According to DFT-PBE, Mg₄Zn₄Te₅Se₃ (Pm, no. 6) has a computed band gap of 1.17 eV.
At the DFT-PBE level, CsRb3Pt2Cl12 (P-4m2) shows a computed band gap of 1.92 eV.
According to PBE0@PBE, the (11-20) surface of NaNbO3 (R3c) (5.4 Å film) has a computed band gap of 5.96 eV. When NaNbO3 (Pbcm) is measured, the optical gap is 3.5 eV (at an unstated temperature, by electron energy-loss spectroscopy, on a polycrystal).
According to HSE06@PBE, the (10-10) surface of 2H-SiC (P63mc) (10.6 Å film, hydrogen-capped) has a computed band gap of 3.70 eV. In the lab, bulk SiC (2H, P63mc) shows a band gap of 3.2 eV.
According to HSEsol, the (11-20) surface of Cd2HgS2Te (P3m1) (6.4 Å film) has a computed band gap of 2.06 eV.
At the HSE06@PBE level, wurtzite GaP shows a computed band gap of 2.16 eV. Experiment gives GaP (P63mc) a band gap of 2.19 eV (nanostructure, film, 10 K, photoluminescence excitation).
According to DFT-r2SCAN, Cu2Cd Laves phase (P63/mmc) has a computed band gap of 0.00 eV.
At the PBEsol0 level, CsRbSnI₆ (F4̄3m, no. 216) shows a computed band gap of 1.31 eV.
At the DFT-PBE level, the BaCaSi₄(110) surface (C222₁, no. 20) (13.0-Å-thick slab) shows a computed band gap of 0.00 eV.
At the DFT-PBE level, the (110) surface of NbPt2 (Immm) (9.1 Å film) shows a computed band gap of 0.00 eV.
According to DFT-PBEsol, the β-Si₃N₄(0001) surface (P6₃/m, no. 176) (4.4-Å-thick slab) has a computed band gap of 1.25 eV. Experiment gives bulk Si3N4 (amorphous) a band gap of 5.0 eV (approximate value).
At the DFT-HSE06 level, the rock salt SnSe(110) surface (Fm3̄m, no. 225) (8.4-Å-thick slab) shows a computed band gap of 1.22 eV. Experiment gives bulk SnSe (orthorhombic distorted rock salt) a band gap of 0.9 eV (300 K, indirect).
According to DFT (LDA), a (112̄0) thin film of PdTe (roughly 10 angstroms thick) has a computed band gap of 0.00 eV.
At the DFT-PBE level, the GaAl₃O₆(112̄0) surface (R3̄, no. 148) (9.7-Å-thick slab) shows a computed band gap of 3.18 eV. Experiment gives GaAl3O6 (alloy, R-3c) a band gap of 7.88 eV (film, XPS energy-loss onset).
According to AM05, the TiGeSi(110) surface (F222, no. 22) (8.5-Å-thick slab) has a computed band gap of 0.00 eV.
At the DFT-HSE06 level, the (100) surface of BaCdPF (P4/nmm) (13.1 Å film) shows a computed band gap of 1.81 eV.
According to HSE06@PBE, greenockite (CdS) has a computed band gap of 2.12 eV. Experiment gives it a band gap of 2.5 eV (wurtzite, bulk).
According to PBE+D3(BJ), Zn3O2S (Imm2) has a computed band gap of 0.52 eV.
At the r2SCAN+D3(BJ) level, In₂SbI (P6₃mc, no. 186) shows a computed band gap of 0.68 eV.
According to PW91, the L12 NbZn₃(111) surface (9.1-Å-thick slab) has a computed band gap of 0.00 eV.
At the DFT-PBE level, a (311) thin film of Pd (thickness of about 10 Å, with substitution of the outermost Pd by Cu) shows a computed band gap of 0.00 eV.
According to PW91, Zn₄S₃Se (Amm2, no. 38) has a computed band gap of 1.57 eV.
According to PW91, a two-dimensional structure of Sc₃Sb₂AsSe₃Te₆ has a computed band gap of 0.77 eV.
According to HSE06@PBE, the (001) surface of beta-SnF2 (P212121) (12.4 Å film) (remark: doubtful: the cells may differ in a second way, such as a distortion that only some of them made, so their differences needn't come from the stated change) has a computed band gap of 4.33 eV.